Simulation summary

Within r2SCAN, C2GaInMn6 (space group #225) (+1% axial strain in the [001] direction) is found to have a volume of 13.1 Å³ per atom. Within HSE06, Ag2At6InLi3 (space group #157) is found to have a calculated band gap of 2.84 eV. Within r2SCAN, C4MoSiV2 (space group #156) (under biaxial strain of -0.5% in the (0001) plane) is found to have a volume of 11.4 Å³ per atom. Within WC, NaAgGa2O4 (space group R-3m) (1 + 1 superlattice) is found to have a median energy of the optical transitions of 5.342 eV. BaMgO6Pt2 (space group #38) was studied in HSE06, where its calculated smallest direct gap equals 2.608 eV. Ba4ClSbTe2 (space group #139) was studied in MS1 (remark: doubtful), where its mean electron effective mass equals 0.41 electron masses. C2GaZnZr4 (space group #187) was studied in HSE06, where its volume equals 17.1 Å³ per atom. ordered HgS0.375Se0.625 (space group #160) was studied in PET-OMat-S+D3(BJ) (machine-learned potential), where its lowest optical phonon at the zone centre (negative if imaginary) equals 13.24 cm⁻¹. When BCo (Pnma) is measured, the volume is 7.86 Å³/atom (diffraction). BCo (space group #62) was studied in r2SCAN, where its volume equals 7.6 Å³ per atom. Within HSE12, AlCu3 (space group #139) is found to have a volume of 12.5 Å³ per atom. ordered Sn0.4Si0.2Ge0.4 (space group #160) (at 4 GPa) was studied in r2SCAN, where its volume equals 25.4 Å³ per atom. Within r2SCAN, ordered Al0.25Ga0.75N (space group #215) is found to have a volume of 11.2 Å³ per atom. Within PBEsol, YNiHgGe2 (space group I-4m2) (+1.5% biaxial strain in the (001) plane) is found to have a density of states within about 0.2 eV of the Fermi level of 0.265 states/eV per atom, an energy relative to the unstrained cell of 3.481 meV/atom and a mean in-plane stress, positive in tension of 1.853 GPa. Within PET-MAD-S 1.6 (machine-learned potential), BiCuLi2 (space group #63) (remark: without LO-TO splitting) is found to have a highest zone-center phonon frequency of 331 cm⁻¹. Within PBEsol, CaSiSr (space group #216) is found to have an elastic constant C44 of 15.05 GPa, a Poisson's ratio (Hill average) of 0.256, a longitudinal speed of sound in a polycrystal of 4.828 km/s, a transverse speed of sound in a polycrystal of 2.765 km/s and an elastic Debye temperature of 285.9 K. Within PBEsol, Cu4LuO8Sc (space group #82) is found to have a density of states within about 0.4 eV of the Fermi level of 0.403 states/eV per atom, a spin polarisation near the Fermi level of 28.20 %, a shear modulus (Hill average) of 60.20 GPa, a Young's modulus (Hill average) of 162.7 GPa, a highest zone-centre vibration of the computed cell of 646.8 cm⁻¹ and a largest spin moment on one atom of 0.235 μB.